First-principles data

compound & symmetry & system & functional & remark & result & measured \\
\hline
Ba$_9$Ge$_4$O & C2/m, No. 12 & neutral germanium vacancy, 28-atom simulation cell & GGA-PBEsol & doubtful: it relaxed to a cell whose proportions differ from the given one's by over 8% & N(E) within ~0.4 eV of E$_F$ 0.550 states/eV per atom & - \\
Heusler Co$_2$MnGa & Fm-3m, No. 225 & - & GGA-PBEsol & - & a-axis length 5.633 Å; density 9.013 g cm⁻³; mean nearest-neighbour distance 2.439 Å; minimum interatomic distance 2.439 Å & a = 5.77 Å (L21 full Heusler, 300 K, powder XRD) \\
YInSe3 & P21/m & (100) surface, 7.0 Å film & HSE06 & - & ionization energy 6.22 eV & - \\
AgCuAl$_2$S$_4$ & I-42m, No. 121 & (100) surface, 13.3 Å thick layer & r2SCAN+D3(BJ)-ATM & - & surface energy γ 1.38 J m⁻² & - \\
TiHf$_2$S$_6$ & P-31m, No. 162 & - & r2SCAN+rVV10 & - & E$_f$ -1.77 eV atom⁻¹ & - \\
NbGeAs & P4/nmm & (100) surface, 7.1 Å film & HSE06 & - & calculated energy gap 0.00 eV & - \\
Ca$_3$IrAl$_3$Si$_2$ & P-62m, No. 189 & (10-10) surface, 5.9 Å thick layer & rMS-RPBEl & - & N(E) within ~0.2 eV of E$_F$ 1.161 states/eV per atom & - \\
half-Heusler TaCoSn & F-43m & Mo substituting for Ta, 1 in 8 & SOGGA & doubtful & net spin magnetisation per cell 0.137 μB; highest spin moment of any atom 0.014 μB & - \\
KZrSe$_2$F & P2$_1$/m, No. 11 & (010) surface, 7.7 Å thick layer & HISS & - & calculated energy gap 3.24 eV & - \\
La2PbI2 & P-3m1 & sheet, 1 layer & rVV10 & - & electron affinity χ 4.17 eV & - \\
CoAgCu6 & P4/mmm & - & r²SCAN & - & a-axis length 3.671 Å; unit-cell edge length c 7.263 Å & - \\
MnFeNi2 & P4/mmm & neutral H interstitial, 32-atom cell & r2SCAN+rVV10 & - & N(E) within ~0.4 eV of E$_F$ 0.668 states/eV per atom; net spin magnetisation per cell 0.000 μB; highest spin moment of any atom 3.590 μB & - \\
γ-TiAl & - & tantalum at the titanium position, 1/16 substitution & r2SCAN+SOC & - & N(E) within ~0.4 eV of E$_F$ 0.782 states/eV per atom & - \\
Ba$_3$Pt$_7$Ga$_2$ & C2/m, No. 12 & gold at the platinum position (6-fold site), 1/21 substitution & BEEF-vdW & doubtful: it includes the strain energy of another functional's geometry & energy of substitution 0.24 eV & - \\
MgZnS$_2$ & Pnma, No. 62 & (010) surface, 7.3 Å thick layer & LDA & doubtful: it includes the strain energy of another functional's geometry & surface energy γ 0.67 J m⁻² & - \\
ScOI & C2/m, No. 12 & two-dimensional structure, number of layers: 1 & rVV10 & - & electron affinity χ 3.96 eV & - \\
MgHf$_2$Ni$_4$Al & P-3m1, No. 164 & (10-10) surface, 10.7 Å thick layer & r²SCAN & - & WF 3.85 eV & - \\
Y4CNO2 & I4/mmm & neutral N-on-C antisite, 32-atom cell & LDA & - & N(E) within ~0.4 eV of E$_F$ 0.216 states/eV per atom & - \\
Ru3PtAl4 & Pmmm & Ga substituting for Al (next to 6 Al, 2 Pt and 6 Ru), 1 in 16 & r²SCAN & - & N(E) within ~0.4 eV of E$_F$ 0.491 states/eV per atom & - \\
Ba$_3$Zn$_2$P$_4$ & C2/m, No. 12 & (010) surface, 8.6 Å thick layer & r²SCAN & - & electron affinity χ 2.38 eV & - \\
hcp Au & P63/mmc & (11-20) surface, 7.2 Å film & r²SCAN & - & mean nearest-neighbour distance 2.762 Å; distance between the top and bottom atomic planes of the slab 5.551 Å; minimum interatomic distance 2.758 Å & - \\
CsLi2BiBr6 & R-3 & (11-20) surface, 6.9 Å film & HSE06 & - & ionization energy 7.34 eV & - \\
YNi$_2$Al$_2$ & I4/mmm, No. 139 & (100) surface, 4.0 Å thick layer & GGA-PBEsol & - & surface energy γ 1.57 J m⁻² & - \\
Mg$_5$Ni & P4/mmm, No. 123 & - & r²SCAN & - & atomic volume 19.4 Å³/atom & - \\